{"compound": "zircon (ZrSiO4)", "method": "QSGW with the vertex", "QP energy gap at the vertex-corrected QSGW level [eV]": 8.11, "smallest direct gap in vertex-corrected quasiparticle self-consistent GW [eV]": 8.42, "experiment": "band gap 7.1 eV (estimate from synchrotron-excited luminescence spectra)"}
{"compound": "rhombohedral Ca3Y3ScAl6Sn3O24", "space_group": "R-3c, rhombohedral", "method": "HSE", "computed minimum direct energy gap [eV]": 4.94, "computed band gap in the presence of spin-orbit coupling [eV]": 4.94}